γ′-trinickel aluminide, ε_[001] = +1%, uniaxial
functional: PBEsol
density of states within about 0.2 eV of the Fermi level: 0.898 states/eV per atom
mean Fermi velocity: 2.378 10⁵ m/s
spin polarisation near the Fermi level: -38.58 %
largest spin moment on one atom: 0.257 μB
energy relative to the unstrained cell: 0.492 meV/atom
uniaxial stress, positive in tension: 1.444 GPa
measured: unstrained Ni3Al (cubic Cu3Au type (L1_2), Pm-3m): ordered moment = 0.075 μB (for Ni, magnetisation)

YTaSbO (P4/nmm)
functional: HSE06
computed band gap: 0.00 eV

Pb5CdS6 (P-3m1)
functional: PBEsol
computed smallest direct gap: 0.374 eV

Ba2Ca2As2O (I4/mmm)
functional: MACE-MPA-0 (machine-learned potential)
shear modulus (Hill average): 28.42 GPa
Young's modulus (Hill average): 68.72 GPa
elastic constant C11: 83.95 GPa
elastic constant C12: 31.04 GPa
elastic constant C13: 15.67 GPa
elastic constant C33: 67.17 GPa

TaZnGaAl (I-4m2)
functional: PBEsol
bulk modulus: 138 GPa

Mo2NbSb (P42/mmc)
functional: r2SCAN
resistivity from phonons at 300 K (in the basal plane): 18.94 μΩ cm
resistivity from phonons at 300 K (along c): 18.88 μΩ cm
electron-phonon coupling constant λ: 0.514
electrons' mean free path at 300 K: 5.680 nm

VNb2CN2 (I4/mmm)
functional: PET-MAD-S 1.6 (machine-learned potential)
shear modulus (Hill average): 107.7 GPa
Young's modulus (Hill average): 283.0 GPa
elastic constant C11: 423.2 GPa
elastic constant C12: 311.9 GPa
elastic constant C13: 107.2 GPa
elastic constant C33: 417.9 GPa

AgInSb (Fmmm)
functional: vdW-DF-C09
volume: 23.7 Å³ per atom

MgCuAs (P63/mmc)
functional: vdW-DF3-opt1
remark: without LO-TO splitting
highest zone-center phonon frequency: 273 cm⁻¹

Cd7S4TeSe2 (Cm)
functional: Stillinger-Weber (force field)
lowest optical phonon at the zone centre (negative if imaginary): 48.42 cm⁻¹

BaSb2Al2O7 (R32), ε_[11-20] = +2.4%, uniaxial
functional: PBEsol
volume: 17.2 Å³ per atom

NiAu (R-3m)
functional: HSE06
remark: doubtful
volume: 15.1 Å³ per atom

ThCr2Si2-type SmIr2Si2
functional: LDA (VWN)
density of states within about 0.2 eV of the Fermi level: 2.723 states/eV per atom
spin polarisation near the Fermi level: 87.51 %
largest spin moment on one atom: 5.484 μB

Ba2HFCl2 (P-4m2)
functional: PBEsol
remark: doubtful
hole mass (harmonic mean over directions): 3.027 m_e

rock-salt magnesium selenide, -1% equibiaxial strain in (001)
functional: HSE06
computed smallest direct gap: 3.607 eV
measured: unstrained MgSe (zincblende, F-43m): band gap = 4.0 eV

MgZrIrCu (F-43m)
functional: LDA
volume: 15.6 Å³ per atom